Simulation summary

AgInCl₃Br (P1, No. 1) by PBEsol -> shear modulus (VRH average) 2.34 GPa, E_Hill 5.97 GPa, ν (Hill average) 0.278, polycrystalline longitudinal elastic wave velocity v_l 1.452 km s⁻¹, shear sound speed (polycrystalline) 0.804 km s⁻¹
Cd₅SSe₂Te₂ (R3m, No. 160) by M05 -> calculated VBM–CBM gap 2.03 eV
SrLa₂SnO₆ (R3̄, No. 148) by PBEsol (remark: without LO-TO splitting) -> top zone-centre optical mode 604 1/cm
Y3Sc2GaN6 (P4/mmm), on the lattice of Y3Sc2InN6 by HSE12 -> calculated VBM–CBM gap 1.58 eV
InAsSnS (R3m, No. 160) by r2SCAN -> N(E) within ~0.2 eV of E_F 0.134 states/eV per atom
Al₆PAs₃Sb₂ (P4̄m2, No. 115) by PBEsol -> elastic stiffness coefficient c13 50.41 GPa, elastic stiffness coefficient c33 98.72 GPa, elastic stiffness coefficient c44 45.63 GPa, ν (Hill average) 0.272, H_V (empirical estimate) 5.427 GPa, polycrystalline longitudinal elastic wave velocity v_l 5.532 km s⁻¹
CdSn₃Se₄ (P4/mmm, No. 123) by PBEsol -> N(E) within ~0.2 eV of E_F 0.122 states/eV per atom, shear modulus (VRH average) 27.54 GPa, E_Hill 71.26 GPa, elastic stiffness coefficient c11 91.53 GPa, elastic stiffness coefficient c12 56.95 GPa, elastic stiffness coefficient c13 20.73 GPa
SrNiAuCd (R3m, No. 160) by PBEsol+DMFT -> calculated VBM–CBM gap 0.00 eV
LaCuZnGa2 (I-4m2) by r2SCAN -> calculated VBM–CBM gap 0.00 eV
YTiSb (P4/nmm, No. 129) by PBEsol -> ρ(300 K) 43.5 micro-ohm cm
zinc-blende GaP (F-43m) by AFQMC -> average volume per atom 20.1 Å³ per atom [experiment: volume = 20.24 Å³/atom (diffraction)]
TiIrAl₃ (P3m1, No. 156) by r2SCAN+rVV10+SOC -> average volume per atom 16.8 Å³ per atom
ZnCdGa4O8 (C2/m) by evGW0@r2SCAN -> calculated VBM–CBM gap 2.99 eV
GaAl3P2As2 (Pmm2), at 4.5 GPa by PET-MAD-S 1.6 (machine-learned potential) -> average volume per atom 20.5 Å³ per atom
eta-AuSn4 (Ccce) by MACE-MPA-0 (machine-learned potential) (remark: without LO-TO splitting) -> top zone-centre optical mode 122 1/cm
TiHfZn₄ (F4̄3m, No. 216) by MACE-MPA-0 (machine-learned potential) -> shear modulus (VRH average) 58.14 GPa, E_Hill 148.2 GPa, elastic stiffness coefficient c11 187.6 GPa, elastic stiffness coefficient c12 70.75 GPa, elastic stiffness coefficient c44 57.93 GPa, ν (Hill average) 0.275
ilmenite-type ZnSnO₃ (R3̄, No. 148) by GW (G0W0 from r2SCAN) -> calculated VBM–CBM gap 3.46 eV [experiment: optical gap = 3.7 eV (at an unstated temperature, by optical absorption)]
ZnSiPAs (Cc, No. 9) by MACE-MPA-0 (machine-learned potential) -> E_f -0.27 eV/atom
KAlSi (P6̄m2, No. 187) by r2SCAN0 -> calculated minimum direct band gap 1.735 eV
CdHg₃Bi₄As₄ (P3m1, No. 156) by r2SCAN+SOC -> N(E) within ~0.4 eV of E_F 0.347 states/eV per atom, ΔE_mix vs. P3m1 HgBiAs and P3m1 CdBiAs 2.217 meV per atom
GeSi₅C₂ (Pmm2, No. 25) by HSE06 -> softest optical mode frequency at q = 0 (negative if unstable) 103.2 1/cm
Pb₃SnO₆ (R3̄, No. 148), at 1.5 gigapascals by HSE06 -> calculated minimum direct band gap 2.666 eV
zinc-blende BeS (F4̄3m, No. 216), (110) in-plane biaxial strain of +2%, no out-of-plane cell relaxation by HSE06 -> calculated VBM–CBM gap 4.13 eV [experiment: unstrained BeS (F-43m): band gap = 5.5 eV]
BaW₂Se₆ (C2/m, No. 12) by PBEsol -> calculated minimum direct band gap 0.442 eV
TiSi3C4 (P3m1) by PBEsol on HSE06 bands with spin–orbit coupling (remark: doubtful) -> orientation-averaged electron mobility at 300 K 131.2 cm² V⁻¹ s⁻¹, basal-plane electron mobility at 300 K 196.6 cm² V⁻¹ s⁻¹, μ_n (∥ c, T = 300 K) 0.509 cm² V⁻¹ s⁻¹, longitudinal electron mobility (parallel to stress, 300 K) 196.6 cm² V⁻¹ s⁻¹, mean electron mobility transverse to the applied stress at 300 K 98.56 cm² V⁻¹ s⁻¹
TlScF6 (R-3), +1.2% uniaxial strain along [0001] by vdW-DF2 -> calculated VBM–CBM gap 3.07 eV
Pd₂InSn (P4/mmm, No. 123) by HSE06 -> bulk elastic modulus 119 GPa
CaAl₄As₄Se (R3m, No. 160) by PET-OMat-S (machine-learned potential) -> average volume per atom 25.5 Å³ per atom
TiVRuC (P3̄m1, No. 164) by HSE06 -> calculated VBM–CBM gap 0.00 eV
Sn₄SeTe₇ (Cm, No. 8), with the lattice vectors of Mo₄SeTe₇ by HSE06 -> calculated VBM–CBM gap 0.00 eV
Bi₂CrInO₆ (R3, No. 146) by AM05 -> magnetization M 0.30 μ_B/atom
LaYMn₂Fe₂P₄ (C222, No. 21) by rev-vdW-DF2 (remark: doubtful: it includes the strain energy of another functional's geometry) -> E_f -1.00 eV/atom